Calculated properties

Experiment gives KCuO (I4/mmm) a volume of 19.82 Å³/atom (diffraction). Within PET-OMAD-S (machine-learned potential), the potassium copper oxide KCuO in I4/mmm is found to have a volume of 19.2 A^3/atom.
Within PBEsol, intermetallic MgNb2 in P63/mmc is found to have a DOS within ~0.2 eV of EF of 0.731 states/eV per atom.
A sheet of molybdenum ditelluride was studied in PBE0@PBE, where its computed minimum direct band gap equals 2.421 eV.
LaN3O6 in R3m ((0001)-plane biaxial strain: -3.6%, cell clamped out of plane) was studied in MACE-MPA-0 (machine-learned potential) (remark: doubtful: it relaxed to a cell whose proportions differ from the given one's by over 8%), where its total energy per atom referenced to zero strain equals 13.43 meV/atom and its mean in-plane stress (negative in compression) equals -4.586 GPa.
nickeline (NiAs) in P63/mmc (+1% biaxial strain in the (10-10) plane) was studied in PBE (remark: without LO-TO splitting), where its highest Γ-point phonon frequency equals 273 1/cm.
Y3AlO6 in R3 was studied in HSEsol, where its computed minimum direct band gap equals 6.134 eV.
Within PBE, the platinum silicide PtSi4 in P4/nbm (-4.5% [100] uniaxial strain) is found to have a c-axis lattice parameter of 4.852 Å, a theoretical density of 6.705 g/cm^3, an average nearest-neighbor distance of 2.504 Å, a minimum first-shell distance around Si of 2.502 Å, a longest Si–neighbour distance in the first coordination sphere of 3.353 Å and an average lateral strain of 2.248 %.
Within vdW-DF-cx, intermetallic Mo2PtNi in Pmmm (fixed Fe2PtNi cell) is found to have a DOS within ~0.2 eV of EF of 0.820 states/eV per atom and an average electron speed at the Fermi level of 3.548 10⁵ m/s.
Within PBEsol, TaNb3CN3 in Pmm2 (-0.5% [001] uniaxial strain) is found to have a DOS within ~0.2 eV of EF of 0.369 states/eV per atom, a total energy per atom referenced to zero strain of 0.381 meV/atom and a σ_uniaxial (tensile > 0) of -2.388 GPa.
Within PBEsol, AlBN2 in P3m1 (-3% [11-20] uniaxial strain) is found to have a me* of 0.49 mₑ.
LiNbSO in Pmm2 (-1.6% uniaxial strain along [100]) was studied in r2SCAN, where its DOS within ~0.2 eV of EF equals 0.285 states/eV per atom and its average electron speed at the Fermi level equals 2.916 10⁵ m/s.
C40 chromium disilicide (under 1.5 GPa) was studied in PBE, where its lowest Γ-point phonon frequency excluding acoustic modes (imaginary reported as negative) equals 203.4 1/cm.